{"formula": "CdMgS2", "sg": "R3m", "xc": "HSE03", "calculated bandgap [eV]": 2.80}
{"formula": "AlRu2Ti3", "sg": "No. 123", "xc": "DFT-PBEsol", "minimum optical phonon frequency ω_min at the Γ point (imaginary modes negative) [cm-1]": 121.7, "300 K lattice-scattering resistivity in the basal plane [μΩ·cm]": 51.19, "e-ph resistivity at 300 K (I ∥ c) [μΩ·cm]": 59.97, "electron-phonon coupling constant λ": 0.496, "conduction-electron mean free path at 300 K [nm]": 4.694}
{"formula": "rocksalt lithium fluoride", "experimental value": "volume = 8.17 Å³/atom (diffraction)", "xc": "DFT-PBE", "volume per atom [Å3/atom]": 8.3}
{"formula": "PbSnSSe", "sg": "R3m", "xc": "DFT-PBEsol", "formation energy [eV per atom]": -0.49}
{"formula": "Hg2Ir", "sg": "No. 123", "xc": "WC", "remark": "doubtful", "mean Fermi speed [10⁵ m/s]": 7.179}
{"formula": "BN (boron nitride)", "sg": "No. 225", "xc": "DFT-PBE", "relative energy vs. the sphalerite-type polymorph [meV/atom]": 1756}
{"formula": "As2K4Zn", "sg": "No. 166", "xc": "DFT (LDA)", "remark": "doubtful", "hole effective mass (harmonic mean over directions) [mₑ]": 2.143}
{"formula": "CaPb3", "sg": "Pm-3m", "xc": "PET-OMAD-S (machine-learned potential)", "modulus of rigidity (Hill average) [GPa]": 15.19, "E_VRH [GPa]": 40.52, "elastic stiffness constant C11 [GPa]": 52.67, "elastic stiffness constant C12 [GPa]": 34.61, "elastic stiffness constant C44 [GPa]": 21.52, "Poisson's ratio (Hill)": 0.334}
{"formula": "fcc platinum", "case": "P = 5 GPa", "experimental value": "Pt (Fm-3m) at ambient pressure: volume = 15.08 Å³/atom (diffraction)", "xc": "EAM (force field)", "volume per atom [Å3/atom]": 14.8}
{"formula": "wurtzite zinc monoxide", "sg": "No. 186", "case": "P = 8 GPa", "experimental value": "ZnO (hexagonal, P63mc): electron mobility = 150 cm²/(V s) (single crystal, 9.3e+16 carriers per cm³, in the basal plane, Hall mobility, hydrothermal, n-type); ZnO (wurtzite, P63mc) at ambient pressure: electron mobility = 170 cm²/(V s) (single crystal, along c, 300 K, Hall mobility); ZnO (zincite, P63mc) at ambient pressure: electron mobility = 200 cm²/(V s) (lattice mobility)", "xc": "PBEsol on HSE06 bands + spin-orbit coupling", "300 K electron mobility averaged over x, y and z [cm²/Vs]": 256.5, "in-plane (basal) electron mobility at 300 K [cm²/Vs]": 279.8, "electron mobility along the c axis at 300 K [cm²/Vs]": 210.0}
{"formula": "FeAs2 (iron diarsenide)", "sg": "No. 58", "xc": "rSCAN", "remark": "doubtful", "hole effective mass (harmonic mean over directions) [mₑ]": 0.678}
{"formula": "rocksalt tantalum(IV) carbide", "experimental value": "resistivity = 25 μΩ cm (cubic (A1))", "xc": "DFT-r2SCAN", "electrical resistivity at 300 K [μΩ·cm]": 19.8}
{"formula": "Rb2PtC2", "sg": "P-3m1", "xc": "revPBE", "calculated bandgap [eV]": 1.11}
{"formula": "rock-salt ZrC", "sg": "Fm-3m", "experimental value": "bulk modulus = 220 GPa (single crystal, 298 K)", "xc": "PET-MAD-S 1.6 (machine-learned potential)", "incompressibility [GPa]": 210}
{"formula": "GeO4Si", "sg": "No. 65", "xc": "HSE06@PBE", "calculated bandgap [eV]": 5.05}
{"formula": "C4Si3Ti", "sg": "No. 115", "xc": "DFT-r2SCAN", "remark": "doubtful", "CBM effective mass [mₑ]": 0.38}